Computed values

Crystal & Symmetry & Case & Method & Remark & Result & expt. \\
\hline
chalcopyrite cadmium germanium arsenide & - & - & HISS & - & calculated electronic band gap 0.92 eV & band gap 0.57 eV \\
GaAl$_{2}$N$_{2}$Sb & Cm, No. 8 & - & HSE06 & - & calculated electronic band gap 0.00 eV & - \\
MgRhPdZn & F-43m, No. 216 & - & rSCAN & - & mean atomic volume 14.2 A^3/atom & - \\
Hf$_{2}$TiS$_{6}$ & P-3m1, No. 164 & +2% biaxial strain in the (0001) plane & DD-RSH-CAM & - & calculated minimum direct band gap 1.718 eV & - \\
Fe$_{3}$CoMn$_{2}$ & P4/mmm, No. 123 & at 10 GPa & PBEsol & doubtful: the average over energy may be far from the value at the Fermi level itself, and can even change the other way & density of states N(E) averaged over approximately E$_{F}$ ± 0.2 eV 1.263 states/eV per atom & - \\
BaTiV2O8 & P-3m1 & - & r2SCAN & - & E$_{form}$ -3.01 eV atom⁻¹ & - \\
YSc$_{2}$S$_{3}$ & P-3m1, No. 164 & - & PET-OMat-S (machine-learned potential) & - & lowest optical phonon frequency at Γ (imaginary shown as negative) 123.9 cm-1 & - \\
InLaPt$_{4}$ & F-43m, No. 216 & - & WC & - & calculated electronic band gap 0.00 eV & - \\
KNaTeBr$_{2}$Cl$_{4}$ & C2, No. 5 & - & PBEsol & - & E$_{form}$ -1.20 eV atom⁻¹ & - \\
TiRuAl2 & P-6m2 & - & PBEsol & - & mean atomic volume 15.0 A^3/atom & - \\
Lu4Te3S3 & Pm & - & PBEsol & - & m$_{e}$* 0.39 m0 & - \\
L12 CrNi$_{3}$ & Pm-3m, No. 221 & - & PBEsol & - & total magnetic moment per atom 0.54 μ_B/atom & - \\
Ca$_{2}$Pt$_{3}$Si & R-3m, No. 166 & - & HSE06 & - & calculated electronic band gap 0.00 eV & - \\
chlorine & R-3m, No. 166 & - & HSE06+D3 & doubtful: two programs disagree under rVV10 & ρ 1.732 g/cm³ & Cl2 (solid, Cmce): density 2.038 g/cm³ (172.17 K, solid at melting point) \\
NaSnP & R3m, No. 160 & - & r2SCAN & - & mean atomic volume 25.9 A^3/atom & - \\
Ga$_{2}$Al$_{2}$P$_{3}$Sb & R3m, No. 160 & - & r2SCAN & doubtful: the gap is so narrow that the bands may be inverted & m$_{e}$* 0.13 m0 & - \\